DFT results

Experimentally, KCl (Fm-3m) has an ionisation energy of 8.6 eV (slow-electron absorption). With PBE+D3(BJ), we obtain for the (001) facet of KCl (muriate of potash) (t_film = 9.4 Å) an ionization potential of 6.2 eV.
Calculations on CuAu-type NaBi(110) surface (t_film = 14.4 Å) with r²SCAN (remark: doubtful) yield a surface formation energy of 0.3 J/m^2.